We ran SevenNet-0 (machine-learned potential) on HfPb₂GeN₄ [#8] and found that its volume per atom is 16.8 A^3/atom.

We ran DFT (r2SCAN) on beta-NbH and found that its N(E) within ~0.2 eV of EF is 0.257 states/eV per atom, its mean carrier speed at the Fermi energy is 6.548 10⁵ m/s, its directionally averaged bare plasma frequency is 5.755 eV and its ρ0λ averaged over transport directions is 11.32 10⁻¹⁶ Ω m².

When Pb₅SnSiO₈ [#44] is calculated with DFT-PBEsol, the mean high-frequency relative permittivity is 5.405 and the direction-averaged n(0) is 2.325.

We ran DFT (r2SCAN) on Al₄Ga₂N₃As₃ [#8] (+0.8% uniaxial strain along [100]) and found that its N(E) within ~0.4 eV of EF is 0.052 states/eV per atom.

We ran TM on ZnCaOSe [#186] and found that its hole eff. mass (directional harmonic avg.) is 0.397 m_e.

When LiRh2Ge [Immm] is calculated with DFT (LDA), the calculated energy band gap is 0.00 eV.

When AuPt₂Hf [#139] (+1% biaxial strain in the (001) plane) is calculated with DFT (r2SCAN), the N(E) within ~0.2 eV of EF is 0.273 states/eV per atom, the mean carrier speed at the Fermi energy is 7.194 10⁵ m/s, the energy relative to the unstrained structure is 2.795 meV per atom and the half-trace of the in-plane stress tensor (compression negative) is 2.733 GPa.

We ran LDA (VWN) on Al₂RuW [#139] (on the lattice of WRuNi2) and found that its N(E) within ~0.2 eV of EF is 0.590 states/eV per atom and its mean carrier speed at the Fermi energy is 6.168 10⁵ m/s.

When AlZnMgSr [#216] (at 1.5 GPa) is calculated with DFT-PBEsol, the volume per atom is 22.0 A^3/atom.

We ran DFT (LDA) on Sn₃YSb₄ [#221] and found that its N(E) within ~0.4 eV of EF is 0.550 states/eV per atom.

When YCo2SiAs [I4mm] (on the lattice of YCo2SiP) is calculated with mBEEF, the calculated energy band gap is 0.00 eV.

When ZnScAsO [#129] is calculated with DFT (r2SCAN), the effective mass of electrons is 1.61 m_e.

We ran DFT (r2SCAN) on SnGe₂S₆ [#15] (on the lattice of SnGe2Se6) (remark: without LO-TO splitting) and found that its maximum zone-center phonon frequency (no LO-TO splitting) is 396 1/cm.

We ran DFT (r2SCAN) on Ta2AlC MAX phase [P63/mmc] (-2.4% biaxial strain in the (10-10) plane) and found that its volume per atom is 13.8 A^3/atom.

When TiZr2N3 [P63/mmc] is calculated with PET-OMAD-S (machine-learned potential), the formation energy is -1.73 eV/atom.

When SnYMg₂N [#123] is calculated with optB88-vdW, the N(E) within ~0.2 eV of EF is 0.101 states/eV per atom.

When V₂ZnO₆ [#38] is calculated with DFT-PBEsol (remark: doubtful), the hole eff. mass (directional harmonic avg.) is 1.651 m_e.

In the lab, MnCo2Ge (Fm-3m) at ambient pressure shows a saturation moment per atom of 1.272 μB (polycrystal, saturation magnetisation from M-H loops at 5 K). When MnCo2Ge [Fm-3m] (at 5 GPa) is calculated with DFT (r2SCAN), the magnetic moment is 1.25 μB per atom.

When InSc₂La [#123] is calculated with hybrid DFT (HSE06), the N(E) within ~0.2 eV of EF is 0.861 states/eV per atom and the mean carrier speed at the Fermi energy is 3.155 10⁵ m/s.

When Ag₂MgGeS₄ [#111] is calculated with DFT (r2SCAN) (remark: without LO-TO splitting), the maximum zone-center phonon frequency (no LO-TO splitting) is 361 1/cm.

When BaSr2SnO [P4/mmm] is calculated with MACE-MPA-0 (machine-learned potential), the Voigt–Reuss–Hill shear modulus is 31.17 GPa, the VRH Young's modulus is 75.73 GPa, the second-order elastic constant C11 is 79.54 GPa, the second-order elastic constant C12 is 32.16 GPa, the second-order elastic constant C13 is 22.91 GPa and the second-order elastic constant C33 is 83.18 GPa.

When HgZn3Se3Te [P3m1] is calculated with AM05 (remark: doubtful: it includes the strain energy of another functional's geometry), the formation energy is -0.46 eV/atom.

When Cu₃InY₂O₆ [#12] is calculated with DFT (LDA) (remark: doubtful: it includes the strain energy of another functional's geometry), the formation energy is -2.14 eV/atom.

We ran hybrid DFT (HSE06) on V2WC2 [R3m] and found that its volume per atom is 10.3 A^3/atom.